First-principles data

rSCAN run on trigonal GaAlBP₃ [No. 156] finished: atomic volume = 17.6 Å3/atom
mBEEF run on YCuTl5 [P4/mmm] finished: atomic volume = 25.0 Å3/atom
HSE06+D3(BJ) run on triclinic Sb₃P [No. 2] finished: atomic volume = 25.8 Å3/atom
r²SCAN+rVV10 run on trigonal BaPdAsO₆ [No. 149] finished: atomic volume = 14.2 Å3/atom
r2SCAN run on orthorhombic BaZrS₃ [No. 65] finished: atomic volume = 25.6 Å3/atom
r²SCAN+D4 run on ZnIn3AsS4 [P1] finished: atomic volume = 25.2 Å3/atom
r2SCAN run on trigonal SrCaNI [No. 164], -1.5% biaxial strain in the (0001) plane finished: atomic volume = 24.3 Å3/atom
LDA run on tetragonal MgLa [No. 129] finished: atomic volume = 27.8 Å3/atom; vs experiment: MgLa (Pm-3m): volume 31.05 Å³/atom (diffraction)
r²SCAN+SOC run on tetragonal PbS₂ [No. 136] finished: atomic volume = 26.7 Å3/atom
rev-vdW-DF2 run on cubic ZrMnCoGe [No. 216] finished: atomic volume = 13.6 Å3/atom
SevenNet-l3i5 (machine-learned potential) run on orthorhombic TaZr₂TiN₄ [No. 25] finished: atomic volume = 11.1 Å3/atom
WC run on RuPtO4 [Cmmm], at 2 GPa finished: atomic volume = 10.5 Å3/atom
HSE06 run on monoclinic Sc₂GaN₃ [No. 15] finished: atomic volume = 10.7 Å3/atom
r2SCAN run on B2 ScRh [No. 221] finished: atomic volume = 16.7 Å3/atom; vs experiment: volume 16.45 Å³/atom (diffraction)
PBEsol run on orthorhombic WPt₂ [No. 71], at 12 GPa finished: atomic volume = 14.5 Å3/atom
LDA run on monoclinic ordered Ge₀.₅Sn₀.₅S [No. 12] finished: atomic volume = 20.9 Å3/atom
LC-ωPBE run on monoclinic In₂GaAlP₃Sb [No. 8] finished: atomic volume = 23.9 Å3/atom
r2SCAN run on monoclinic Pb₂GeSiSe₈ [No. 12] finished: atomic volume = 25.9 Å3/atom
r2SCAN run on triclinic ordered Si₀.₂₅Ge₀.₇₅O₂ [No. 1] finished: atomic volume = 16.7 Å3/atom
r2SCAN run on tetragonal CaCuGeSi₂ [No. 107] finished: atomic volume = 17.6 Å3/atom
GFN1-xTB (tight binding) run on rhombohedral ordered Ge₀.₇Si₀.₃ [No. 160], +1.6% biaxial strain in the (11-20) plane finished: atomic volume = 24.1 Å3/atom
PBEsol run on orthorhombic Fr₂Na₂TeSe [No. 74] finished: atomic volume = 37.0 Å3/atom
PET-OMAD-S (machine-learned potential) run on cubic Pt₃Rh [No. 221], at 6 GPa finished: atomic volume = 14.3 Å3/atom
PET-OMat-S (machine-learned potential) run on tetragonal Mn₂Pt₃ [No. 139] (remark: not the ground state) finished: atomic volume = 15.1 Å3/atom
PET-OMat-S+D3(BJ) (machine-learned potential) run on ScGaN2 [R-3m], -2% uniaxial strain along [0001] finished: atomic volume = 10.3 Å3/atom
N12 run on orthorhombic V₅Ni [No. 65], at 3 GPa finished: atomic volume = 12.3 Å3/atom
SevenNet-l3i5 (machine-learned potential) run on TiZnAl [P-6m2] finished: atomic volume = 15.6 Å3/atom
WC run on tetragonal SnGe₄C [No. 119], at 1 GPa finished: atomic volume = 20.3 Å3/atom
PBEsol run on rhombohedral CdBi₄Sb₄Se [No. 160] (remark: doubtful: it relaxed to a cell whose proportions differ from the given one's by over 8%) finished: atomic volume = 37.9 Å3/atom
PBEsol run on rhombohedral Zn₂AlGa₃O₈ [No. 166] finished: atomic volume = 10.1 Å3/atom
r²SCAN+SOC run on tetragonal Hg₂GeSiBi₄ [No. 82] finished: atomic volume = 34.9 Å3/atom
PET-MAD-S 1.6 (machine-learned potential) run on tetragonal ordered Ba₀.₅Sr₀.₅In [No. 123] finished: atomic volume = 35.9 Å3/atom